DFT results

Q: What does PBEsol give for Cs2GaF5 (space group #123)?
A: The incompressibility is 25 GPa.

Task: estimate the WC result for FrCsPb2F6 (space group Fm-3m) (remark: doubtful: it includes the strain energy of another functional's geometry).
Answer: FrPbF3–CsPbF3 mixing energy (Pm-3m endmembers as reference) 0.092 meV per atom

Task: estimate the HISS+SOC result for MgSnBr6 (space group #148) (+3% isotropic strain within the (0001) plane).
Answer: calculated minimum vertical band gap 2.676 eV, E(ε) − E(0) 4.961 meV per atom and mean in-plane stress (negative in compression) 0.852 GPa

Task: estimate the r2SCAN result for NbWGe2Si2 (space group C2/m).
Answer: ρ 8.937 g/cm³, mean nearest-neighbour distance 2.684 Å, lattice parameter a 8.805 Å, lattice parameter b 3.300 Å, c-axis lattice parameter 6.598 Å and interaxial angle β in the conventional cell 112.0 deg

Task: estimate the HSE06 result for ordered Mg0.5Cd0.5S0.5Se0.5 (space group #156) (+1% isotropic strain within the (0001) plane).
Answer: calculated bandgap 2.28 eV

Task: estimate the r2SCAN result for HfNi3 (space group Pm-3m).
Answer: lowest optical phonon frequency at Γ (imaginary shown as negative) 147.6 1/cm

Task: estimate the PET-OMAD-S (machine-learned potential) result for PbSi4C3Ge2 (space group Cm).
Answer: VRH shear modulus G 66.52 GPa, VRH-averaged elastic modulus E 168.6 GPa, Poisson's ratio (Hill) 0.268, longitudinal sound speed in the polycrystalline material 6.192 km s⁻¹, polycrystalline transverse sound velocity 3.487 km s⁻¹ and Debye temperature derived from elastic moduli 466.2 K

Task: estimate the HSEsol result for Ti2Zr2BiSb (space group #63).
Answer: calculated bandgap 0.00 eV

Task: estimate the MACE-MPA-0 (machine-learned potential) result for CrAs2 (space group #187) (remark: doubtful: it relaxed to a cell whose proportions differ from the given one's by over 8%).
Answer: formation energy per atom 0.03 eV atom⁻¹

Task: estimate the LDA result for cubic double perovskite Sr2AlTaO6.
Answer: V/N 11.4 Å³ per atom

Q: What does HSE06 give for ordered IrNiGe0.5Si0.5 (space group #99)?
A: The formation energy per atom is -0.38 eV atom⁻¹.

Task: estimate the PBEsol result for Cs4BeP2 (space group #166).
Answer: Debye temperature derived from elastic moduli 138.3 K

Q: What does PBEsol give for KAcPH (space group P4/nmm)?
A: The C13 is 33.60 GPa, the C33 is 71.18 GPa, the C44 is 24.81 GPa, the Poisson's ratio (Hill) is 0.285, the longitudinal sound speed in the polycrystalline material is 3.768 km s⁻¹ and the polycrystalline transverse sound velocity is 2.065 km s⁻¹.

Q: What does PBEsol give for Li2AgPSeS3 (space group #8) (remark: doubtful)?
A: The electron effective mass is 0.52 m0.

Q: What does r2SCAN give for CdHg2Zn3Te6 (space group #156)?
A: The electron effective mass is 0.05 m0.

Q: What does GW (G0W0@r2SCAN) give for ordered In0.5Ga0.5N (space group #122)?
A: The calculated minimum vertical band gap is 1.281 eV.
In experiments on In0.5Ga0.5N (alloy, wurtzite, P63mc), the band gap is 1.75 eV (film, 295 K, optical absorption).

Task: estimate the MACE-MPA-0 (machine-learned potential) result for BaPdSn2 (space group R-3m).
Answer: lowest optical phonon frequency at Γ (imaginary shown as negative) 61.53 1/cm

Q: What does HSE06 give for TiPtAl5 (space group #123) (remark: doubtful: it includes the strain energy of another functional's geometry)?
A: The formation energy per atom is -0.62 eV atom⁻¹.

Task: estimate the MACE-MPA-0 (machine-learned potential) result for NbPd2Pt (space group #123).
Answer: C44 78.01 GPa, Poisson's ratio (Hill) 0.322, longitudinal sound speed in the polycrystalline material 4.661 km s⁻¹, polycrystalline transverse sound velocity 2.390 km s⁻¹ and Debye temperature derived from elastic moduli 317.3 K

Task: estimate the r2SCAN result for AuAg3In2 (space group #6).
Answer: V/N 19.1 Å³ per atom

Q: What does PBEsol give for MgScIrSn (space group #216)?
A: The lowest optical phonon frequency at Γ (imaginary shown as negative) is 120.5 1/cm, the lattice thermal conductivity at 300 K, averaged over x, y and z is 4.275 W/m·K and the lattice thermal conductivity (κxx + κyy + κzz)/3 at 300 K with one isotope per element is 4.308 W/m·K.

Q: What does optB88-vdW give for InBr2Cl (space group #1)?
A: The formation energy per atom is -1.24 eV atom⁻¹.

Task: estimate the HSE06 result for TiV4W (space group #216).
Answer: formation energy per atom -0.05 eV atom⁻¹

Q: What does optPBE-vdW give for MgLa2SnO6 (space group #148) (+1.6% [0001] uniaxial strain)?
A: The lowest optical phonon frequency at Γ (imaginary shown as negative) is -47.69 1/cm.

Task: estimate the HSE06 result for ordered Ba0.2Sr0.4Ca0.4O (space group #12).
Answer: calculated minimum vertical band gap 4.563 eV

Q: What does LDA give for 3R-MoS2 (pressure: 1 GPa) (remark: without LO-TO splitting)?
A: The highest phonon wavenumber at q = 0 (without LO–TO splitting) is 471 1/cm.
Experimentally, MoS2 (P63/mmc) at ambient pressure has a highest zone-centre phonon of 470 cm⁻¹ (300 K, infrared reflectivity).

Task: estimate the PET-OMat-S (machine-learned potential) result for zinc-blende BeS (space group #216) (-1.5% isotropic strain within the (001) plane) (remark: without LO-TO splitting).
Answer: highest phonon wavenumber at q = 0 (without LO–TO splitting) 571 1/cm

Task: estimate the PBEsol result for YTiNb2Ge2 (space group #99) (remark: doubtful: the cell is unstable against strain in DFT).
Answer: C11 143.6 GPa, C12 160.2 GPa, C13 70.23 GPa, C33 222.8 GPa and C44 64.37 GPa

Q: What does LDA give for wolframite-type InNbO4?
A: The formation energy per atom is -2.63 eV atom⁻¹.

Q: What does r2SCAN give for ordered NaLi2As0.5Sb0.5 (space group #25)?
A: The formation energy per atom is -0.69 eV atom⁻¹.

Q: What does PBEsol give for MgPt2In (space group I4/mmm)?
A: The DOS within ~0.2 eV of EF is 0.234 states/eV per atom, the ⟨vF⟩ is 10.42 10⁵ m/s, the VRH shear modulus G is 62.67 GPa, the VRH-averaged elastic modulus E is 166.0 GPa, the C11 is 219.1 GPa and the C12 is 111.9 GPa.

Task: estimate the LDA result for Ca2TeO (space group #123) (remark: doubtful: it includes the strain energy of another functional's geometry).
Answer: CaO–CaTe mixing energy (Fm-3m endmembers as reference) 722.5 meV per atom